Simulation summary

orthorhombic Cs2As2P (space group Fmmm) by vdW-DF3-opt1 => mean atomic volume 36.9 Å^3/atom
cubic VRu2Ga (space group Fm-3m), (110) slab, film thickness 8.4 Å by DFT (PBEsol) => density of states N(E) averaged over approximately EF ± 0.2 eV 0.679 states/eV per atom
monoclinic ZnBi2O4 (space group C2/m) by r2SCAN+rVV10 => computed lowest direct bandgap 2.448 eV
rhombohedral Sr2Ca2Zn3 (space group R-3m), (0001) slab, film thickness 8.8 Å by optPBE-vdW => surface energy σ 0.34 J/m²
Hg2Zn3S3Se2 (space group R3m), I substituting for Se (site 1 of 2), 1 in 8 by HSE06 hybrid DFT (remark: doubtful: it includes the strain energy of another functional's geometry) => ΔE_sub 1.37 eV
cubic Sc4C3 (space group I-43d), yttrium replacing scandium (Y_Sc), site fraction 1/32 by r2SCAN+SOC => ΔE_sub 0.77 eV
Sc4InAlN6 (space group P3m1), P substituting for N (site 1 of 6), 1 in 24 by r2SCAN meta-GGA => lattice constant a 3.187 Å, unit-cell edge length c 15.49 Å, average nearest-neighbor distance at the 6-coordinate dopant site 2.397 Å, ΔV/V (per-atom volumes) 2.602 %
monoclinic Cu3Ga8Ge4 (space group C2) by DFT-LDA (remark: doubtful: it includes the strain energy of another functional's geometry) => mixing energy relative to CuGe4 and CuGa4 in the P3121 structure -31.22 meV/atom
monoclinic Y8FeSb3TeSe3 (space group C2/m) by r2SCAN meta-GGA => Te–neighbour distance averaged over the 6 closest atoms 3.046 Å, Se–neighbour distance averaged over the 6 closest atoms 3.070 Å
orthorhombic nickel monosilicide (space group Pnma), (001) slab, film thickness 13.8 Å by r2SCAN+rVV10 => density of states N(E) averaged over approximately EF ± 0.2 eV 0.377 states/eV per atom
hexagonal YNbN2 (space group P63/mmc) by DFT-LDA (remark: doubtful: it includes the strain energy of another functional's geometry) => E_f -2.10 eV per atom
orthorhombic In3AlAs2Sb2 (space group Pmm2), neutral arsenic vacancy defect (Vac_As) (next to 2 Al and 2 In), 32-atom cell, μi = μi(pure element) by HSE06 hybrid DFT (remark: doubtful: it includes the strain energy of another functional's geometry) => formation enthalpy 3.44 eV
monoclinic Al3GaGe4Se4 (space group Pm) by r2SCAN+D3(BJ) => mean atomic volume 24.1 Å^3/atom
WPt2 (space group Immm), Pb substituting for W, 1 in 9 by HSE06 hybrid DFT => density of states N(E) averaged over approximately EF ± 0.4 eV 0.394 states/eV per atom
monoclinic KHgS (space group C2/m), (001) slab, film thickness 21.3 Å by optB88-vdW => electron affinity 2.37 eV
monoclinic Ta2NbTe4 (space group Pm) by r2SCAN meta-GGA => mean atomic volume 26.3 Å^3/atom
Hf5Ru3 (space group P4/mmm), Au substituting for Ru (site 1 of 2), 1 in 12 by DFT (PBEsol) => density of states N(E) averaged over approximately EF ± 0.4 eV 0.701 states/eV per atom
tetragonal NbW4Mo5 (space group P4/mmm), neutral niobium vacancy defect (Vac_Nb), 40 atoms per supercell by vdW-DF2 => density of states N(E) averaged over approximately EF ± 0.4 eV 0.649 states/eV per atom
tetragonal Cr8Co (space group I4/mmm), (100) slab, film thickness 8.4 Å by DFT (PBEsol) (remark: doubtful) => computed band gap Eg 0.00 eV
trigonal GaAlSeS (space group P3m1), freestanding sheet, 1-layer slab by r2SCAN meta-GGA (remark: doubtful: it includes the strain energy of another functional's geometry) => E_f -0.85 eV per atom
monoclinic Sr3Al2Ge4 (space group C2/m), (110) slab, film thickness 7.9 Å by HSE06 hybrid DFT => computed lowest direct bandgap 0.374 eV
tetragonal Ni2AuIn2 (space group P4/mbm) by r2SCAN meta-GGA => E_f -0.13 eV per atom
monoclinic SrCa2YSe4 (space group P2/m), neutral strontium self-interstitial (Sr_i), 32 atoms per supercell by mBEEF => density of states N(E) averaged over approximately EF ± 0.4 eV 0.324 states/eV per atom
tetragonal NbPt (space group P4/mmm), neutral interstitial oxygen atom (O_i), 32 atoms per supercell by r2SCAN meta-GGA => density of states N(E) averaged over approximately EF ± 0.4 eV 0.586 states/eV per atom
trigonal In3Al3N2As4 (space group P3m1), neutral aluminum vacancy defect (Vac_Al) (site 1 of 3), 36 atoms per supercell by r2SCAN meta-GGA => density of states N(E) averaged over approximately EF ± 0.4 eV 0.240 states/eV per atom
trigonal AgZnGa (space group P3m1), germanium replacing gallium (Ge_Ga), site fraction 1/9 by TM (remark: doubtful: it includes the strain energy of another functional's geometry) => ΔE_sub 0.39 eV
tetragonal InGa2As2Sb (space group I-4m2), (100) slab, film thickness 4.2 Å by HSE12 => electron affinity 3.72 eV
orthorhombic Ag2GeS3 (space group Imm2), (100) slab, film thickness 5.7 Å by DFT (PBEsol) => computed lowest direct bandgap 0.830 eV [experimental value: bulk Ag2GeS3 (Cmc21): smallest direct gap = 2.13 eV (powder, UV-vis diffuse reflectance)]
orthorhombic Mg5AgZn2 (space group Fmmm), neutral silver vacancy defect (Vac_Ag), 32 atoms per supercell by r2SCAN meta-GGA => density of states N(E) averaged over approximately EF ± 0.4 eV 0.313 states/eV per atom
orthorhombic PuZnPd (space group Imma) by DFT (PBEsol) => density of states N(E) averaged over approximately EF ± 0.4 eV 2.025 states/eV per atom, spin polarisation of the electronic states near the Fermi level 67.50 %, maximum site-projected spin moment 5.094 μ_B, mixing energy relative to PuZn2 and PuPd2 in the Fd-3m structure -60.20 meV/atom
tetragonal SrMnNiAs2 (space group I-4m2), (100) slab, film thickness 8.0 Å by DFT (PBEsol) => net magnetization 0.44 μ_B/atom
orthorhombic NaSi6 (space group Cmcm) by HSE03 => density of states N(E) averaged over approximately EF ± 0.4 eV 0.214 states/eV per atom